| Compound | Space group | Method | Cell volume per atom [Å³/atom] | observed |
|---|---|---|---|---|
| ZrTi2N3 | Immm | DFT (r2SCAN) | 10.4 | - |
| Mn3CoSi4 | R3 | DFT (r2SCAN) | 11.5 | - |
| Fe2P2O7 | P-1 | r2SCAN+U | 11.2 | volume = 11.12 Å³/atom (diffraction) |
| L12 PdCu3 | Pm-3m | DFT (r2SCAN) | 12.4 | volume = 12.56 Å³/atom (diffraction) |
| Y12Co6Ga | Im-3 | DFT (r2SCAN) | 23.9 | - |
| C15 LaOs2 | Fd-3m | revTPSS | 18.8 | volume = 19.29 Å³/atom (diffraction) |
| Ca5P8 | C2/m | DFT (r2SCAN) | 22.5 | - |
| Y3Fe2Si3 | Cmcm | DFT (r2SCAN) | 18.9 | - |
| two-layer pseudowollastonite (CaSiO3) | C2/c | DFT (r2SCAN) | 13.2 | volume = 13.27 Å³/atom (diffraction) |
| BaSCl | Immm | r2SCAN+rVV10 | 31.9 | - |
| LaCdTl | P6_3/mmc | DFT (r2SCAN) | 28.4 | - |
| ScNiRu | Imma | DFT (r2SCAN) | 14.8 | - |
| Mn5Co2 | R-3m | DFT (r2SCAN) | 12.7 | - |
| HfTaNb14 | Cmmm | DFT (r2SCAN) | 18.2 | - |
| CuAlSeS | Cc | DFT (r2SCAN) | 19.9 | - |
| BiMgO3 | R3 | DFT (r2SCAN) | 12.6 | - |